* Pb2Pt2Ba (P2_1/m): r2SCAN surface energy of the most stable facet and termination 0.56 J/m^2, work function Φ for the most stable facet and termination 3.60 eV
* LiN2 (10-10) surface (P6_3/mmc): r²SCAN+rVV10 work function Φ 2.66 eV
* orthorhombic SiAs2 (Pbam): vdW-DF-cx total magnetic moment per atom 0.00 μB per atom
* TiGa4O8 (C2/m), neutral oxygen-site vacancy (V_{O}): r2SCAN net magnetic moment of the vacancy supercell relative to the pristine supercell 0.00 Bohr magnetons
* Ga3Cu2Th (P6/mmm): r2SCAN K_0 115 GPa
* rock-salt lead selenide (Fm-3m), interstitial carbon (C_{i}): the study of a defect (r²SCAN+rVV10, against HSE06's band edges) defect formation energy at mid-gap under the most favorable growth conditions 4.80 eV, interstitial E_f at E_F = E_g/2 (elemental chemical potential) 4.80 eV
* low-temperature germanium disulfide (Fdd2), interstitial magnesium (Mg_{i}): r²SCAN, against HSE06's band edges (remark: relaxed again to a c axis 8% longer than its try's) donor energy level below the bottom of the conduction band 1.77 eV, min(E_T − E_V, E_C − E_T) for the deepest defect level 1.77 eV
* Cs2SiSe4 (C2/m): r²SCAN+rVV10 total magnetic moment per atom 0.00 μB per atom
* Zr16Mg16BN32 (P1), spin polarization neglected: r2SCAN cell volume per atom 11.3 Å³/atom
* Pd7HfP2 (I4/mmm): r2SCAN cell volume per atom 15.5 Å³/atom
* Tb3Co2Ge4 (C2/m), (001) surface: r2SCAN (remark: on the Tb side of (001), with the saddle 0.81 eV below the gas) r2SCAN activation energy for H2O dissociation from the gas phase 0.00 eV
* BaSi2-type strontium digermanide (2 1 0) surface: the study of adsorption in HSE06 (starting from r²SCAN+rVV10's structures) energy of oxygen adsorption with the Heyd–Scuseria–Ernzerhof (HSE06) functional -0.14 eV, energy of sulfur adsorption with the Heyd–Scuseria–Ernzerhof (HSE06) functional -0.90 eV, HSE06 adsorption energy of O relative to that of S 0.76 eV
* Rh2Sc3Y2 (1 0 0) surface (C2/m): r2SCAN surface formation energy 1.08 J/m^2
* CdNiSc4 (F-43m), compare: elements: PBEsol V_PBEsol 20.13 Å³/atom, PBEsol formation energy -0.322 eV per atom, PBEsol max. site moment 0.00 Bohr magnetons
* Ir4Ta11 (P4_2/mnm): PBEsol ΔH_f -0.46 eV per atom
* Ca2BiO6As (Cmc2_1): G₀W₀@r²SCAN (with r²SCAN's spin-orbit coupling added) computed smallest direct gap from G0W0 with spin-orbit coupling 5.05 eV, computed minimum direct gap minus fundamental gap from G0W0 with spin-orbit coupling 0.01 eV
* Ga9Rh2Sc3 (1 0 0) surface (Immm): r2SCAN surface formation energy 1.39 J/m^2
* GaCo4Fe7 (1 0 0) surface (Cmmm), slab: large: the study of adsorption in BEEF-vdW (on RPBE's structures) BEEF-vdW ensemble uncertainty in the H adsorption energy 0.07 eV, BEEF-vdW ensemble uncertainty in the Cl adsorption energy 0.13 eV, BEEF-vdW ensemble standard deviation of E_ads(H) − E_ads(Cl) 0.14 eV
* AlCoFe4B2 (I4/mcm): r2SCAN largest atom-resolved magnetic moment 2.43 Bohr magnetons, magnetization 1.58 T, absolute DOS spin polarization at E_F 55 %, energy of the lowest non-ferromagnetic order relative to the ferromagnetic state 33 meV per magnetic atom
* Mn2Ge3O8 (3 1 -1) surface (C2/m): r2SCAN surface formation energy 0.93 J/m^2
* MgPb3K8Cl16 (C2/m): r2SCAN high-frequency dielectric constant ε_∞ (r2SCAN) 2.80
* Rh2NiCeB (1 1 1) surface (P4mm): the study of adsorption in HSE06 (starting from r²SCAN's structures) energy of oxygen adsorption with the Heyd–Scuseria–Ernzerhof (HSE06) functional -1.35 eV, energy of nitrogen adsorption with the Heyd–Scuseria–Ernzerhof (HSE06) functional -1.49 eV, HSE06 adsorption energy of N relative to that of O -0.141 eV
* ZnCd2Te3 (Cc), bismuth substituting for tellurium (Bi_{Te}): r²SCAN+rVV10, against HSE06's band edges donor energy level below the bottom of the conduction band 1.54 eV, energy of the defect's acceptor level (E_VBM = 0) 0.62 eV, min(E_T − E_V, E_C − E_T) for the deepest defect level 0.62 eV
* AlTlTe2 (I4/mcm): r²SCAN+rVV10 crystallographic density D_x 6.52 g/cm³, energy above the lowest-energy combination of other phases -93 meV per atom, cohesive energy 3.33 eV per atom
* SrRb4I6 (R-3c): r2SCAN computed band gap E_g 4.37 eV
* ZnBeTe2 (I-42d): HSE06 computed E_g^dir 2.87 eV, computed E_g^SOC 2.50 eV
* CoVZr (1 1 1) surface (Amm2): r2SCAN surface formation energy 2.32 J/m^2
* CdMg2Se3 (Cc): r²SCAN+rVV10, without spin-orbit coupling, over all directions electron effective mass 0.20 m₀
* rock-salt MnN (Fm-3m), dilute F solute: r2SCAN E_sol(F_N) -2.90 eV, enthalpy of solution of F substituting for N at the solubility limit 1.15 eV, change in supercell volume on replacing one nitrogen atom with fluorine 6.6 Å^3
* InNi2Ge (P2_1/m): r2SCAN ΔH_f -0.20 eV per atom
* B2 MgLa: r2SCAN average energy of a set of vacancies 1.49 eV
* β-copper(I) tetraiodomercurate(II) (I-42m): HSE06 computed band gap E_g 1.80 eV; vs observed: Cu2HgI4 (I-42m): band gap = 1.96 eV (film, optical measurement)